compound, space group, system, method, remark, calculated lowest direct bandgap [eV], measured
ZrAsBr, P3m1, "sheet, 1 layer", HSEsol, -, 2.489, -
ilmenite-type LiNbO3, "R-3, #148", "(0001) surface, 14.2 Å film", HSE06@PBE, -, 5.937, bulk LiNbO3 (R3c): smallest direct gap 4.12 eV (optical absorption)
BN, P-6m2, "sheet, 4 layers", r2SCAN+rVV10, -, 5.119, "BN (hexagonal (layered), P63/mmc): smallest direct gap 6.42 eV (film, 300 K, photocurrent excitation spectroscopy)"
CdHgSeTe, R3m, -, HSE06+D3(BJ), -, 0.169, -
α-NaAlO2, "R-3m, #166", "(11-20) surface, 7.2 Å film", PBEsol, -, 2.860, -
Al5P3As2, R3m, -, HSE06, -, 3.127, -
Zn2GeS4, I-42m, "(101) surface, 14.0 Å film", HSE06@PBE, -, 3.681, -
Cd1 S2 Se2 Zn3, "P3m1, #156", "(11-20) surface, 8.0 Å film", PBE, -, 1.914, -
cinnabar (HgS), P3221, "(10-10) surface, 8.3 Å film", HSE06, -, 1.978, "bulk HgS (α (cinnabar, hexagonal), P3121): band gap 2.0 eV"
NaO3Cl, P21/m, "(001) surface, 12.4 Å film", HSE06@PBE, -, 6.785, -
MgSiO3, C2/m, -, HSE06@PBE, -, 6.599, "MgSiO3 (enstatite, Pbca): band gap 8.8 eV (300 K, normal-incidence specular reflectance)"
NaH, Fm-3m, "(110) surface, 5.1 Å film", GLLB-SC, -, 7.727, -
S3 Sn1 Sr1, "Pnma, #62", -, HSE06@PBE, -, 1.778, -
S2 W1, "P6_3/mmc, #194", "2D form, 4 layers", PBE+D3(BJ), -, 1.854, bulk S2 W1 (P63/mmc): smallest direct gap 1.97 eV (spectroscopic ellipsometry)
BiSb, R3m, "(11-20) surface, 11.0 Å film", HSE06, "doubtful: the step to a band edge, which was taken from another method's bands, may not hold here", 0.356, -
CdCl2, R-3m, "sheet, 2 layers", LDA, -, 3.856, "bulk CdCl2 (R-3m): band gap 6.4 eV (single crystal, near-normal-incidence reflectance)"